DFT results

C4H4TlI3N2 (P-1), ε_[010] = -1.5%, uniaxial
functional: HSE06+D3(BJ)
remark: doubtful
CBM effective mass: 1.63 m₀

Ti2Co3Ir intermetallic (R-3m)
functional: RPA@r2SCAN
enthalpy of formation: -0.3 eV atom⁻¹

RhPd2Pt2 intermetallic (C2/m), keeping the RhNi2Pt2 lattice
functional: DFT (PBEsol)
theoretical energy gap: 0.0 eV

rubidium silver lutetium fluoride (Rb2AgLuF6) (Fm-3m)
functional: DFT (r2SCAN)
50th-percentile optical transition energy: 13.97 eV

C18H10Cl2O2S2 (P-1)
functional: HSE06+D3
theoretical energy gap: 2.1 eV
measured: optical gap = 2.08 eV (295 K, optical spectroscopy)

C4H5BrAtN3 (P-1)
functional: PET-MAD-S 1.6+D3(BJ) (machine-learned potential)
remark: without LO-TO splitting
highest phonon wavenumber at q = 0 (without LO–TO splitting): 3512 1/cm

Co2Ag3Al3 intermetallic (P4/mmm), P = 7.5 GPa
functional: hybrid DFT (HSE06)
theoretical energy gap: 0.0 eV

vanadium carbide (P-6m2)
functional: DFT (PBEsol)
net magnetic moment μ: 0.3 μB/atom

LaNiO6I (P312)
functional: mBEEF
maximum site-projected spin moment: 1.669 Bohr magnetons

calcium squarate (I41/amd), ε_[100] = +0.8%, uniaxial
functional: DFT (r2SCAN)
cell volume per atom: 14 A^3/atom

Ta2Mn3Al intermetallic (P4/mmm)
functional: optB86b-vdW
cell volume per atom: 14 A^3/atom

Pt3V2S3Se7 (P3m1)
functional: vdW-DF-C09
D(E) averaged from about 0.4 eV below to about 0.4 eV above EF: 0.461 states/eV per atom
electron spin polarization in an energy window around EF: 68.09 %
maximum site-projected spin moment: 1.426 Bohr magnetons

orthorhombic copper germanium selenide (Imm2), ε_[010] = +2.25%, uniaxial
functional: DFT (r2SCAN)
D(E) averaged from about 0.2 eV below to about 0.2 eV above EF: 0.125 states/eV per atom
elastic strain energy: 2.803 meV atom⁻¹
uniaxial stress (tension positive): 1.927 GPa

MoSi2-type MoU2
functional: r2SCAN+SOC
D(E) averaged from about 0.2 eV below to about 0.2 eV above EF: 2.207 states/eV per atom
average Fermi velocity: 2.088 10⁵ m/s

strontium yttrium selenide (SrY4Se5) (R-3m), shear strain of +2.25% between the [0001] and [1-100] directions
functional: DFT (PBEsol)
D(E) averaged from about 0.2 eV below to about 0.2 eV above EF: 0.388 states/eV per atom
elastic strain energy: 2.473 meV atom⁻¹
shear stress σs: 1.460 GPa

NaNi2In2 intermetallic (C2/m)
functional: DFT (PBEsol)
D(E) averaged from about 0.2 eV below to about 0.2 eV above EF: 0.573 states/eV per atom
GH: 21.86 GPa
E_Hill: 58.45 GPa
VRH Poisson's ratio: 0.337
polycrystalline longitudinal sound velocity: 3.756 km/s
transverse sound velocity vt of the polycrystalline aggregate: 1.862 km/s

SnSeO (P31), -0.5% isotropic strain within the (0001) plane
functional: DFT (r2SCAN)
lattice parameter along the a axis: 6.139 Å
lattice parameter c: 6.943 Å
volumetric mass density: 4.698 g/cm^3
mean nearest-neighbour distance: 2.146 Å
minimum first-shell coordination distance d_min of Sn: 1.961 Å
maximum first-shell bond length around tin: 1.978 Å

scandium iridium cobalt germanide (ScIrCoGe) (F-43m)
functional: WC
D(E) averaged from about 0.2 eV below to about 0.2 eV above EF: 0.327 states/eV per atom
average Fermi velocity: 4.456 10⁵ m/s
electron spin polarization in an energy window around EF: 89.52 %
maximum site-projected spin moment: 0.977 Bohr magnetons

phosphorus pentachloride (P21/c)
functional: rVV10
remark: without LO-TO splitting
highest phonon wavenumber at q = 0 (without LO–TO splitting): 534 1/cm

MnFe3 intermetallic (P4/mmm)
functional: DFT (PBEsol)
enthalpy of formation: 0.0 eV atom⁻¹

Sc5AsO4 (Immm)
functional: MACE-MPA-0 (machine-learned potential)
enthalpy of formation: -2.5 eV atom⁻¹

BaLaFeO4 (I4mm)
functional: optB88-vdW
net magnetic moment μ: 0.5 μB/atom

niobium lead carbide (Nb4PbC2) (R-3m)
functional: DFT (PBEsol)
theoretical energy gap: 0.0 eV

yttrium(III) selenide (P-3m1), shear strain of +2.25% between the [1-100] and [0001] directions
functional: hybrid DFT (HSE06)
theoretical energy gap: 1.8 eV

Rh4Co5Ni (P-6m2)
functional: DFT (r2SCAN)
remark: doubtful: it includes the strain energy of another functional's geometry
enthalpy of formation: 0.1 eV atom⁻¹

barium hafnium selenide (Ba2HfSe4) (I4/mmm)
functional: hybrid DFT (HSE06)
theoretical energy gap: 1.2 eV

Rh3Ni intermetallic (R-3m)
functional: DFT-LDA
cell volume per atom: 13 A^3/atom

Ruddlesden–Popper V2Sr3O7, uniaxial ε_[100] = +3.6%, ε⊥ = 0
functional: DFT (r2SCAN)
net magnetic moment μ: 0.2 μB/atom

gallium selenide (Pnnm)
functional: MN12-SX
theoretical smallest direct gap: 2.324 eV
50th-percentile optical transition energy: 4.629 eV
measured: GaSe (phase not stated): smallest direct gap = 2.11 eV (77 K, at zone centre, electroreflectance)

scandium lead zirconium oxide (Sc2PbZrO6) (R3)
functional: QSGW
strong-absorption edge at α = 10 × 10⁴ cm⁻¹: 5.728 eV
optical reflectivity at a wavelength of 589 nm: 12.97 %
index of refraction n for 589 nm light: 2.126
optical constant k at λ = 589 nm: 0.000
index of refraction n for 193 nm light: 2.667
optical constant k at λ = 193 nm: 0.282

Mn4CoAl5 intermetallic (P4/mmm), +0.5% isotropic strain within the (001) plane
functional: DFT (r2SCAN)
D(E) averaged from about 0.2 eV below to about 0.2 eV above EF: 0.462 states/eV per atom
electron spin polarization in an energy window around EF: -35.27 %
maximum site-projected spin moment: 2.841 Bohr magnetons
elastic strain energy: 0.388 meV atom⁻¹
average in-plane normal stress (+ tensile, − compressive): 1.063 GPa

Cu3AsSe4 (P-43m), -3% uniaxial strain along [001], other dimensions held
functional: PET-OMat-S (machine-learned potential)
elastic strain energy: 5.023 meV atom⁻¹
uniaxial stress (tension positive): -2.442 GPa